First-principles data

Within r2SCAN meta-GGA, tetragonal MgTi4Ir5 (P4/mmm, No. 123) is found to have a mean atomic volume of 14.9 Å^3/atom.
Within r2SCAN+U+rVV10, triclinic C4H20Cl4CoN2O4 (P-1, No. 2) is found to have a mean atomic volume of 9.6 Å^3/atom. Measurements on it find a volume of 9.86 Å³/atom (100 K, diffraction).